Simulation summary

formula	space group	method	result	lab value
Cs3TlF6	#14	DFT-r2SCAN	cell volume per atom 23.6 Å³/atom	Cs3TlF6 (I4/mmm): volume = 22.22 Å³/atom (diffraction)
CsLiHfSe3	#63	DFT-HSE06	calculated E_gap 1.93 eV	-
NaCl-type strontium telluride	-	DFT-r2SCAN	net magnetization 0.00 μB/atom	-
ScIn(BO3)2	#148	DFT-r2SCAN	cell volume per atom 10.2 Å³/atom	-